Calculated properties

| formula | space group | case | functional | remark | result | measured |
|---|---|---|---|---|---|---|
| GdSeF | P4/nmm, No. 129 | in the unit cell of GdSF | SevenNet-l3i5+D3(BJ) (machine-learned potential) | without LO-TO splitting | maximum zone-center phonon frequency (no LO-TO splitting) 335 1/cm | - |
| IrNiCuAl | F-43m | on the lattice of IrPtCuAl | HSE06 hybrid DFT | - | density of states within about 0.2 eV of the Fermi energy 0.323 states/eV per atom; spin polarization near the Fermi level -23.55 %; largest on-site spin moment 0.759 Bohr magnetons | - |
| ordered LiCaBr<sub>1.5</sub>Cl<sub>1.5</sub> | P1, No. 1 | - | rev-vdW-DF2 | - | energy of mixing ΔE<sub>mix</sub> (reference states: LiCaCl<sub>3</sub> and LiCaBr<sub>3</sub>, both in space group R3c) 7.294 meV atom⁻¹ | - |
| α-NaN<sub>3</sub> | - | - | PET-OMAD-S+D3(BJ) (machine-learned potential) | - | ΔE (vs. R-3m phase) -0.70 meV atom⁻¹ | - |
| Ga<sub>2</sub>InPAs<sub>2</sub> | Cm, No. 8 | - | DFT (PBEsol) | - | Voigt–Reuss–Hill shear modulus 38.77 GPa; VRH-averaged elastic modulus E 97.74 GPa; isotropic Poisson ratio (VRH) 0.261; empirically predicted hardness H<sub>V</sub> 5.854 GPa; longitudinal acoustic velocity (polycrystalline average) 4.831 km s⁻¹ | - |
| γ-GaSe | R3m, No. 160 | - | PET-MAD-S 1.6+D3(BJ) (machine-learned potential) | - | lowest optical phonon frequency at Γ (imaginary shown as negative) 57.95 1/cm | - |
| NbSi<sub>2</sub> | Cmcm, No. 63 | ε<sub>biax</sub> = -1.2% in the (001) plane | r2SCAN meta-GGA | - | density of states within about 0.2 eV of the Fermi energy 0.379 states/eV per atom; elastic strain energy 4.073 meV atom⁻¹; average of the two in-plane principal stresses (tension taken as positive) -3.567 GPa | - |
| Lu<sub>2</sub>BaO<sub>4</sub> | Fd-3m, No. 227 | - | r2SCAN meta-GGA | - | a-axis lattice constant 9.788 Å; ρ<sub>calc</sub> 7.810 g/cm^3; mean distance to the closest neighbouring atom 2.289 Å | - |
| ordered WSi<sub>0.75</sub>Ge<sub>1.25</sub> | Imm2, No. 44 | 15 GPa | DFT (PBEsol) | - | volume per atom 13.4 Å³ per atom | - |
| SnGeSi<sub>4</sub> | Imm2, No. 44 | - | GFN1-xTB (tight binding) | - | Voigt–Reuss–Hill shear modulus 34.10 GPa; VRH-averaged elastic modulus E 89.32 GPa; isotropic Poisson ratio (VRH) 0.310; empirically predicted hardness H<sub>V</sub> 5.149 GPa; longitudinal acoustic velocity (polycrystalline average) 5.926 km s⁻¹; speed of sound (shear waves, polycrystal) 3.111 km s⁻¹ | - |
| Ir3Si2 | P-3m1 | - | DFT (PBEsol) | - | volume per atom 14.0 Å³ per atom | - |
| ZnVCaF<sub>6</sub> | P312, No. 149 | ε<sub>biax</sub> = +1.2% in the (0001) plane | MACE-MPA-0 (machine-learned potential) | - | volume per atom 14.0 Å³ per atom | - |
| Ga3In2P4Sb | Imm2 | - | PET-MAD-S 1.6 (machine-learned potential) | - | compression modulus 66 GPa | - |
| SnK<sub>2</sub>H<sub>6</sub> | Fm-3m, No. 225 | - | DFT (PBEsol) | - | volume per atom 14.7 Å³ per atom | - |
| c-BAs | - | - | SCAN+rVV10 | - | volume per atom 13.6 Å³ per atom | volume 13.63 Å³/atom (diffraction) |
| orthorhombic MoB | - | ε<sub>biax</sub> = +1% in the (010) plane | DFT-LDA | - | volume per atom 10.2 Å³ per atom | unstrained MoB (I41/amd): volume 10.23 Å³/atom (diffraction) |
| VAu<sub>3</sub>Se<sub>4</sub> | P-43m, No. 215 | ε<sub>biax</sub> = +1.5% in the (110) plane | r2SCAN meta-GGA | - | volume per atom 27.6 Å³ per atom | - |
| Ag<sub>2</sub>MgSiSe<sub>4</sub> | I-42m, No. 121 | uniaxial ε_[001] = +3%, ε<sub>⊥</sub> = 0 | HSE06 hybrid DFT | - | calculated E<sub>g</sub>^dir 1.771 eV; elastic strain energy 4.605 meV atom⁻¹; uniaxial stress (tension positive) 1.902 GPa | - |
| CoCs<sub>2</sub>F<sub>6</sub> | Fm-3m, No. 225 | - | DFT (PBEsol) | - | net magnetic moment μ 0.11 μ_B/atom | - |
| Ta | Pm-3n, No. 223 | - | r2SCAN meta-GGA | - | ρ<sub>calc</sub> 16.25 g/cm^3; mean distance to the closest neighbouring atom 2.722 Å; a-axis lattice constant 5.288 Å; average distance from the Ta site to its first coordination shell 3.047 Å | a = 5.295 Å (A15 (beta-W type), 293 K, powder X-ray diffraction); Ta (cubic, Im-3m): density 16.6 g/cm³ |
| ordered Ga<sub>0.5</sub>Al<sub>0.5</sub>P<sub>0.75</sub>Sb<sub>0.25</sub> | R3m, No. 160 | sheared by +4.5% between the [0001] and [1-100] axes | evGW@r2SCAN | - | calculated energy gap 1.25 eV | - |
| Nb<sub>4</sub>CN | C2/m, No. 12 | - | MS-PBEl | - | density of states within about 0.2 eV of the Fermi energy 0.420 states/eV per atom | - |
| RuPt | P4/mmm | +6.75% shear strain between [100] and [001] | GAM | without LO-TO splitting | maximum zone-center phonon frequency (no LO-TO splitting) 231 1/cm | - |
| TiV2Ga4 | I4/mmm | - | SG4 | - | volume per atom 14.5 Å³ per atom | - |
| RbHSe | P-1, No. 2 | - | AFQMC | - | crystal binding energy relative to isolated atoms 2.768 eV per atom | - |
| HgO | P3<sub>2</sub>21, No. 154 | - | DFT-LDA | without LO-TO splitting | maximum zone-center phonon frequency (no LO-TO splitting) 559 1/cm | - |
| AgGaTe2 | I-42d | +3% biaxial strain in the (110) plane, other dimensions held | DFT (PBEsol) | - | elastic strain energy 17.36 meV atom⁻¹; average of the two in-plane principal stresses (tension taken as positive) 2.898 GPa | - |
| Pb<sub>3</sub>BaTe<sub>4</sub> | Cmmm, No. 65 | - | DFT-LDA | - | orientationally averaged effective hole mass (harmonic average) 0.359 m0 | - |
| WPt5 | P2/m | - | r2SCAN meta-GGA | - | calculated energy gap 0.00 eV | - |
| Co<sub>3</sub>N | P6<sub>3</sub>22, No. 182 | ε<sub>biax</sub> = -1.5% in the (11-20) plane | MS1 | - | density of states within about 0.2 eV of the Fermi energy 0.562 states/eV per atom; spin polarization near the Fermi level -12.80 %; largest on-site spin moment 1.120 Bohr magnetons | - |
| K2ThAu2Te4 | C2/m | - | DFT (PBEsol) | - | ΔH<sub>f</sub> -0.83 eV per atom | - |
| MgCd2S3 | P3m1 | - | GLLB-SC | - | orientationally averaged effective hole mass (harmonic average) 0.526 m0 | - |